Computed values

At the r2SCAN meta-GGA level, tetragonal La₂ScAlO₆ [P4/mmm] shows a crystal density of 6.113 g/cm³, a mean nearest-neighbour (NN) spacing of 2.075 angstrom, a lattice constant a of 3.950 angstrom, a c-axis length of 7.762 angstrom and a mean Sc-site bond distance (CN = 6) of 2.006 angstrom.

At the DFT (PBEsol) level, rhombohedral Si₄C₃ [R3̄m] shows a crystal density of 3.230 g/cm³, a mean nearest-neighbour (NN) spacing of 1.879 angstrom, a lattice constant a of 2.984 angstrom, a c-axis length of 29.68 angstrom and an average first-shell bond length around the Si site of 1.959 angstrom.

At the DFT (PBE) level, trigonal HgMn₃Te₄ [P3̄m1] shows a crystal density of 6.910 g/cm³, a mean nearest-neighbour (NN) spacing of 2.871 angstrom, a lattice constant a of 4.092 angstrom, a c-axis length of 14.51 angstrom and a mean Hg-site bond distance (CN = 8) of 3.818 angstrom.

According to DFT (PBEsol), SbIn [C2/m] has a crystal density of 7.512 g/cm³, a mean nearest-neighbour (NN) spacing of 3.208 angstrom, a lattice constant a of 5.083 angstrom, a b-axis lattice constant of 3.915 angstrom, a c-axis length of 5.273 angstrom and a lattice parameter β (conventional cell) of 94.64 degrees. Measurements on SbIn (zincblende, F-43m) find a density of 5780 kg/m³ (298 K).

At the r2SCAN meta-GGA level, tetragonal WNbSi₄ [I4₁/amd] shows a crystal density of 7.704 g/cm³, a mean nearest-neighbour (NN) spacing of 2.649 angstrom, a lattice constant a of 4.586 angstrom, a c-axis length of 15.95 angstrom and a mean Nb-site bond distance (CN = 10) of 2.651 angstrom.

According to DFT (PBE), ZnNi₂O₄ spinel (antiferromagnetic order between adjacent (001) planes) has a crystal density of 5.771 g/cm³ and a mean nearest-neighbour (NN) spacing of 1.940 angstrom.

According to r2SCAN meta-GGA, tetragonal Pb₃ZrNb₂O₉ [P4/mmm] has a crystal density of 8.414 g/cm³, a mean nearest-neighbour (NN) spacing of 2.203 angstrom, a lattice constant a of 4.090 angstrom, a c-axis length of 12.30 angstrom and a mean Nb-site bond distance (CN = 6) of 2.037 angstrom.

At the r2SCAN meta-GGA level, tetragonal RbHg₂AsSe [I4̄m2] shows a crystal density of 6.228 g/cm³, a mean nearest-neighbour (NN) spacing of 2.781 angstrom, a lattice constant a of 4.745 angstrom, a c-axis length of 15.17 angstrom and a mean Hg-site bond distance (CN = 3) of 2.639 angstrom.

At the PBE+D3(BJ) level, rhombohedral phosphorus triiodide (PI₃) [R3̄] shows a crystal density of 4.730 g/cm³, a mean nearest-neighbour (NN) spacing of 2.539 angstrom, a lattice constant a of 7.000 angstrom, a c-axis length of 20.43 angstrom and a mean P-site bond distance (CN = 6) of 2.898 angstrom. Experiment gives PI3 (hexagonal, P63) a density of 4.18 g/cm³ (X-ray density).

At the PBE+D3(BJ) level, zinc-blende GeC [F-43m] shows a crystal density of 5.828 g/cm³, a mean nearest-neighbour (NN) spacing of 1.986 angstrom, a lattice constant a of 4.586 angstrom and a shortest distance between germanium and a neighbouring atom of 1.986 angstrom.

At the DFT (PBEsol) level, chalcopyrite magnesium germanium arsenide shows a crystal density of 4.157 g/cm³, a mean nearest-neighbour (NN) spacing of 2.482 angstrom, a lattice constant a of 5.972 angstrom, a c-axis length of 11.05 angstrom and a mean Ge-site bond distance (CN = 4) of 2.439 angstrom.

According to DFT (PBE), cubic MgPt [P2₁3] (biaxially strained by -1% in the (001) plane) has a crystal density of 11.15 g/cm³, a mean nearest-neighbour (NN) spacing of 2.665 angstrom, a d_min(Pt–first shell) of 2.665 angstrom, a d_max from Pt to its first coordination shell of 2.783 angstrom and a strain perpendicular to the (001) plane of 1.170 %.

According to DFT (PBEsol), orthorhombic TiIr₃Al₈ [Cmmm] has a crystal density of 6.644 g/cm³, a mean nearest-neighbour (NN) spacing of 2.567 angstrom, a lattice constant a of 5.490 angstrom, a b-axis lattice constant of 8.749 angstrom, a c-axis length of 8.744 angstrom and a mean Ir-site bond distance (CN = 10) of 2.611 angstrom.

According to DFT (PBEsol), orthorhombic Cd₃SSeTe [Imm2] has a crystal density of 5.515 g/cm³, a mean nearest-neighbour (NN) spacing of 2.624 angstrom, a lattice constant a of 4.353 angstrom, a b-axis lattice constant of 4.354 angstrom, a c-axis length of 18.29 angstrom and a mean Cd-site bond distance (CN = 4) of 2.661 angstrom.

At the r2SCAN meta-GGA level, Ba2LaRuO6 [R-3] shows a crystal density of 6.467 g/cm³, a mean nearest-neighbour (NN) spacing of 2.165 angstrom, a lattice constant a of 6.083 angstrom, a c-axis length of 14.68 angstrom and a shortest distance between ruthenium and a neighbouring atom of 1.963 angstrom.

According to DFT (PBE), Co2VSi [Fm-3m] has a crystal density of 7.163 g/cm³, a mean nearest-neighbour (NN) spacing of 2.456 angstrom, a lattice constant a of 5.673 angstrom and a mean V-site bond distance (CN = 8) of 2.456 angstrom. Experimentally, it has a = 5.659 Å.